First-principles data

Within r2SCAN+rVV10, CaHgOCl₂ (C2/m, #12) is found to have a theoretical lowest direct bandgap of 2.51 eV. ZrTi2S6 (P21/m) was studied in HSE06 hybrid DFT, where its theoretical lowest direct bandgap equals 1.13 eV. Within HSE06 hybrid DFT, indium(III) sulfide (Pm, #6) is found to have a theoretical lowest direct bandgap of 2.10 eV, a density ρ of 3.30 g cm⁻³ and an energy above the convex hull of competing phases of 25 meV atom⁻¹. Measurements on In2S3 (β, I41/amd) find a density of 4.613 g/cm³ (single crystal). Measurements on In2S3 (β, tetragonal, spinel type, I41/amd) find a smallest direct gap of 2.03 eV. Within HSE06 hybrid DFT, CsLiO₂ (cesium lithium oxide) (Cmcm, #63) is found to have a theoretical lowest direct bandgap of 4.02 eV. NaBeP (P63/mmc) was studied in r2SCAN meta-GGA, where its theoretical lowest direct bandgap equals 2.28 eV. Within DFT-LDA, KNbSiO5 (P41) is found to have a theoretical lowest direct bandgap of 3.46 eV. Within HSE06 hybrid DFT, AcBiO2Se (I4mm) is found to have a theoretical lowest direct bandgap of 2.02 eV. indium(III) telluride (Cc, #9) was studied in HSE06 hybrid DFT, where its theoretical lowest direct bandgap equals 1.21 eV. In experiments on In2Te3 (F-43m), the smallest direct gap is 1.14 eV (298 K). LiReO4 (P2/c) was studied in HSE06 hybrid DFT, where its theoretical lowest direct bandgap equals 3.85 eV. Within HSE06 hybrid DFT, Sr₂CdWO₆ (strontium cadmium tungsten oxide) (P2₁/c, #14) is found to have a theoretical lowest direct bandgap of 4.75 eV. Within HSE06 hybrid DFT, cubic barium zirconate (Pm-3m, #221) is found to have a theoretical lowest direct bandgap of 4.98 eV and a density ρ of 6.23 g cm⁻³. Experiment gives BaZrO3 (Pm-3m) a smallest direct gap of 4.86 eV (cubic perovskite, UV-visible transmittance) and a density of 6.26 g/cm³ (cubic, theoretical (X-ray) density). Within r2SCAN+D4, BiSbBr₂ (C2/m, #12) is found to have a theoretical lowest direct bandgap of 0.93 eV. AcSeI (P4/nmm, #129) was studied in HSE06 hybrid DFT, where its theoretical lowest direct bandgap equals 3.14 eV. Mg₃Ga₂N₄ (magnesium gallium nitride) (P-3m1, #164) was studied in HSE06 hybrid DFT, where its theoretical lowest direct bandgap equals 2.06 eV. Within HSE06 hybrid DFT, cesium lead fluoride (R3c, #161) is found to have a theoretical lowest direct bandgap of 4.79 eV and a theoretical SOC-corrected band gap of 3.75 eV. Within r2SCAN+rVV10, AuAlSe₂ (gold aluminum selenide) (P-4m2, #115) is found to have a theoretical lowest direct bandgap of 0.33 eV. Cs₄HgTe₂ (cesium mercury telluride) (P3m1, #156) was studied in HSE06 hybrid DFT, where its theoretical lowest direct bandgap equals 2.52 eV. Within HSE06 hybrid DFT, potassium arsenite (Ama2, #40) is found to have a theoretical lowest direct bandgap of 5.32 eV, a density ρ of 3.31 g cm⁻³ and an energy above the convex hull of competing phases of 62 meV atom⁻¹. Within HSE06 hybrid DFT, Na₄CaP₂ (sodium calcium phosphide) (R-3m, #166) is found to have a theoretical lowest direct bandgap of 1.66 eV. ZrW2O8 (P-3m1) was studied in HSE06 hybrid DFT, where its theoretical lowest direct bandgap equals 5.09 eV. Measurements on ZrW2O8 (P213) find an optical gap of 4.0 eV (at an unstated temperature). Within HSE06 hybrid DFT, In3Te4I (Cm) is found to have a theoretical lowest direct bandgap of 1.21 eV. Within HSE06 hybrid DFT, Hg₈Sb₃O₄F₁₅ (P1, #1) is found to have a theoretical lowest direct bandgap of 3.36 eV. Within HSE06 hybrid DFT, aluminum arsenate (I4₁md, #109) is found to have a theoretical lowest direct bandgap of 3.04 eV, a density ρ of 5.16 g cm⁻³ and an energy above the convex hull of competing phases of 71 meV atom⁻¹. As measured, AlAsO4 (alarsite, P3121) has a density of 3.32 g/cm³. Within r2SCAN meta-GGA, Pb₃SnSiS₇ (P6₃, #173) is found to have a theoretical lowest direct bandgap of 0.94 eV.